* ZnO (space group P63mc): HSE06 hybrid DFT mean atomic volume 11.9 Å³/atom
* Rb-Sr-Pd compound RbSrPd4 (space group #216): DFT-LDA ρ_calc 8.69 g cm⁻³, density of states at the Fermi level 0.43 per eV per atom
* zirconium vanadium arsenide ZrVAs (space group #139): r²SCAN+rVV10 theoretical electronic band gap 0.00 eV
* Ba2PtAg (space group Fm-3m): r2SCAN meta-GGA ρ_calc 7.96 g cm⁻³, crystal binding energy relative to isolated atoms 3.68 eV per atom, density of states at the Fermi level 0.49 per eV per atom
* tantalum niobium oxide TaNbO5 (space group #8): r²SCAN+D4 net spin moment 0.00 Bohr magnetons per atom
* radium scandium indium oxide Ra2ScInO5 (space group #46): r2SCAN meta-GGA theoretical electronic band gap 1.91 eV
* CsCeRh5As2 (space group P4/mmm), (001) surface: DFT (PBE) surface energy γ 0.23 J m⁻²
* sodium tungsten phosphide NaW2P3 (space group #194): DFT (PBE) ρ_calc 7.98 g cm⁻³, ΔE vs. competing phases -2 meV/atom, crystal binding energy relative to isolated atoms 5.14 eV per atom, density of states at the Fermi level 0.39 per eV per atom
* barium magnesium bismuth antimonide BaMg2BiSb (space group #156): HSE06 hybrid DFT theoretical electronic band gap 1.26 eV
* lithium magnesium chloride LiMgCl3 (space group #162): HSE06 hybrid DFT theoretical smallest valence-to-conduction band separation at the same k-point 6.77 eV
* bismuth oxide BiO2 (space group #15): r²SCAN+rVV10 mean atomic volume 14.0 Å³/atom [measured: volume 13.98 Å³/atom (diffraction)]
* BiCaO2I (space group #63): r2SCAN meta-GGA ε∞ (r2SCAN) 4.75
* hexagonal YSi2: DFT (PBE) mean atomic volume 19.2 Å³/atom [measured: volume 17.53 Å³/atom (diffraction)]
* Ca-Zr-Ni compound CaZrNi4 (space group #216): r2SCAN meta-GGA mean atomic volume 14.2 Å³/atom
* Th2PbN (space group P4/nmm): r2SCAN meta-GGA E_form -1.13 eV per atom
* AlCuSiSe4 (space group #23): HSE06+D3 mean atomic volume 21.4 Å³/atom
* monoclinic GdAl3B4O12 (space group #5): r2SCAN meta-GGA ρ_calc 4.33 g cm⁻³, ΔE vs. competing phases -19 meV/atom, crystal binding energy relative to isolated atoms 6.75 eV per atom
* Th-Os compound Th2Os (space group #191): r²SCAN+rVV10 ρ_calc 12.61 g cm⁻³, crystal binding energy relative to isolated atoms 7.21 eV per atom, density of states at the Fermi level 1.08 per eV per atom
* barium nickel silicide BaNiSi2 (space group #63): r2SCAN meta-GGA ρ_calc 5.13 g cm⁻³, crystal binding energy relative to isolated atoms 4.38 eV per atom, density of states at the Fermi level 0.62 per eV per atom
* ZnSbO2Cl (space group #99): r²SCAN+D4 ρ_calc 4.94 g cm⁻³, ΔE vs. competing phases 19 meV/atom
* cubic ZrO2 (111) (space group #225): r²SCAN+rVV10 surface energy γ 1.28 J m⁻² [measured: ZrO2 (monoclinic, P21/c): mean surface energy 1.9 J/m² (surface enthalpy, derived from experimental data)]
* Er2Fe2Tl (space group Cmmm): r2SCAN meta-GGA (remark: 4f moments left out) maximum local moment m_max 2.54 μ_B, magnetic polarization J 0.44 T, modulus of the electron spin polarization P(EF) 25 %, FM stabilisation energy against the most favourable competing order 10.8 meV per magnetic atom
* AlSrGeH (10-14) (space group #166): r²SCAN+rVV10 surface energy γ 0.63 J m⁻²
* RaPtP (space group P21/c): r2SCAN meta-GGA mean atomic volume 26.4 Å³/atom